Calculated properties

Q: What does r2SCAN give for monoclinic ordered AlP0.75As0.25 (space group Cm, #8)?
A: The atomic volume is 21 Å^3/atom.

Q: What does PBE give for H-lanthanum borate (+2% uniaxial strain along [001])?
A: The atomic volume is 13 Å^3/atom.
Experiment gives unstrained LaBO3 (P21/m) a volume of 12.86 Å³/atom (diffraction).

Q: What does PBE give for rhombohedral YAlN2 (space group R-3m, #166)?
A: The minimum optical phonon frequency ω_min at the Γ point (imaginary modes negative) is 156.2 1/cm.

Task: estimate the PBEsol result for a sheet of GeBi2Te4.
Answer: a-axis length 4.288 Å, ⟨dNN⟩ 3.002 Å and thickness t measured between outermost atomic centres 10.93 Å

Q: What does PBEsol give for MgNb3 (space group Pm-3n) (-1% biaxial strain in the (001) plane)?
A: The crystal density is 7.073 g cm⁻³, the ⟨dNN⟩ is 2.642 Å, the shortest center-to-vertex distance in the Nb coordination polyhedron is 2.501 Å, the distance from Nb to its farthest first-shell neighbor is 3.261 Å and the ε⊥ (normal to the (001) plane) is 1.717 %.

Task: estimate the PBE+D3(BJ) result for tetragonal Mg4CuO5 (space group I4/m, #87).
Answer: atomic volume 10 Å^3/atom

Q: What does PBE give for cubic Mn4IrCo6Si6 (space group Im-3m, #229)?
A: The atomic volume is 12 Å^3/atom.

Task: estimate the vdW-DF result for orthorhombic AlB3As4 (space group Imm2, #44).
Answer: DOS near EF (about ±0.4 eV) 0.140 states/eV per atom

Task: estimate the PBE result for trigonal YScInN3 (space group P3m1, #156) (+2.4% shear strain between [11-20] and [0001]).
Answer: minimum optical phonon frequency ω_min at the Γ point (imaginary modes negative) 92.98 1/cm

Q: What does PBEsol give for tetragonal NiCuAl4 (space group P4/mmm, #123)?
A: The crystal density is 4.149 g cm⁻³, the ⟨dNN⟩ is 2.452 Å, the a-axis length is 4.090 Å, the lattice parameter c is 5.507 Å and the avg. NN distance at the Ni site (10 neighbors) is 2.507 Å.

Q: What does PBEsol give for orthorhombic Cd2Mg2S3Te (space group Pmmm, #47) (at 2 GPa)?
A: The atomic volume is 20 Å^3/atom.

Task: estimate the r²SCAN+D3(BJ) result for Li4TaBiNb2O12 (space group R3) (-1.5% uniaxial strain along [0001]).
Answer: atomic volume 11 Å^3/atom

Task: estimate the PET-OMat-S (machine-learned potential) result for a two-dimensional structure of ordered W0.5Mo0.5Se2 (+2.4% uniaxial strain along a shortest lattice vector).
Answer: minimum optical phonon frequency ω_min at the Γ point (imaginary modes negative) 99.44 1/cm

Task: estimate the PBEsol result for rhombohedral STO (SrTiO3) (space group R3m, #160).
Answer: crystal density 5.144 g cm⁻³, ⟨dNN⟩ 2.070 Å, a-axis length 5.511 Å, lattice parameter c 6.755 Å and avg. NN distance at the Sr site (12 neighbors) 2.757 Å
In experiments on SrTiO3 (Pm-3m), the density is 5.13 g/cm³ (synthetic).

Q: What does PBE give for TaNbO5 (space group Pmm2) (+2% biaxial strain in the (001) plane)?
A: The a-axis length is 3.926 Å, the lattice parameter b is 7.540 Å, the lattice parameter c is 6.165 Å, the crystal density is 6.439 g cm⁻³, the ⟨dNN⟩ is 1.948 Å and the shortest center-to-vertex distance in the O coordination polyhedron is 1.888 Å.

Task: estimate the PET-OMAD-S (machine-learned potential) result for cubic LaAu (space group Pm-3m, #221).
Answer: Voigt–Reuss–Hill shear modulus 11.57 GPa, E_Hill 32.98 GPa, C11 87.27 GPa, C12 67.33 GPa, C44 12.77 GPa and Poisson's ratio from the Hill-averaged bulk and shear moduli 0.426

Q: What does r2SCAN give for luzonite Ga0.75Al0.25As?
A: The a-axis length is 5.680 Å, the crystal density is 4.854 g cm⁻³, the ⟨dNN⟩ is 2.457 Å, the shortest center-to-vertex distance in the Ga coordination polyhedron is 2.461 Å and the distance from Ga to its farthest first-shell neighbor is 2.461 Å.

Q: What does B3LYP give for hexagonal KPbCO3F (space group P-6m2, #187)?
A: The computed Eg^dir is 5.380 eV.

Task: estimate the PBEsol result for rhombohedral InGa4P3As2 (space group R3m, #160) (-2% biaxial strain in the (10-10) plane).
Answer: harmonic mean of the directional hole effective masses 0.160 m0, E(ε) − E(0) 9.058 meV atom⁻¹ and mean in-plane normal stress in the tension-positive convention -3.244 GPa

Task: estimate the r2SCAN result for NbWCN (space group Pmm2) (-4.5% biaxial strain in the (010) plane, other dimensions held).
Answer: DOS near EF (about ±0.2 eV) 0.100 states/eV per atom, E(ε) − E(0) 139.7 meV atom⁻¹ and mean in-plane normal stress in the tension-positive convention -51.21 GPa

Task: estimate the PBE+U result for monoclinic Sr2MnZn2F10 (space group C2/m, #12).
Answer: magnetization M 0.0 μ_B/atom

Q: What does PBE give for cubic Li2O3 (space group Pn-3m, #224) (on the lattice of Ag2O3) (remark: doubtful)?
A: The DOS near EF (about ±0.2 eV) is 0.786 states/eV per atom.

Task: estimate the PBEsol result for orthorhombic Cd3ZnTe2Se2 (space group Amm2, #38) (-1.2% uniaxial strain along [001]).
Answer: CBM effective mass 0.05 m0

Q: What does mBJ give for MnSiO4 (space group Cmmm) (remark: not the ground state)?
A: The CBM effective mass is 0.91 m0.

Q: What does r2SCAN give for tetragonal ordered Sc0.6In0.4N (space group I4/mmm, #139)?
A: The CBM effective mass is 0.35 m0.

Task: estimate the revPBE result for a two-dimensional structure of ordered Hg0.5Zn0.5Cl2 (+3% uniaxial strain in its plane, at right angles to a shortest lattice vector).
Answer: E_vac − E_VBM 7.6 eV

Q: What does PET-OMat-S (machine-learned potential) give for orthorhombic Fe5Co6Pt (space group Pmmm, #47) (+3.6% shear strain between [100] and [001])?
A: The E(ε) − E(0) is 5.964 meV atom⁻¹ and the shear stress τ is 4.501 GPa.

Task: estimate the CHGNet 0.3.0 (machine-learned potential) result for trigonal CoNiTe2 (space group P-3m1, #164) (at 20 GPa).
Answer: atomic volume 16 Å^3/atom

Task: estimate the LDA (VWN) result for hexagonal Hf6CoBi2 (space group P-62m, #189) (+3% biaxial strain in the (0001) plane).
Answer: DOS near EF (about ±0.2 eV) 0.697 states/eV per atom

Q: What does r2SCAN give for orthorhombic HfSnO4 (space group P21212, #18)?
A: The heat of formation is -2.9 eV per atom.

Q: What does PBE give for orthorhombic ordered Hf0.25Zr0.75O2 (space group C222, #21) (+1.5% biaxial strain in the (001) plane)?
A: The atomic volume is 15 Å^3/atom.

Task: estimate the HSE06 result for a two-dimensional structure of WMoS2Te2.
Answer: computed Eg^dir 1.881 eV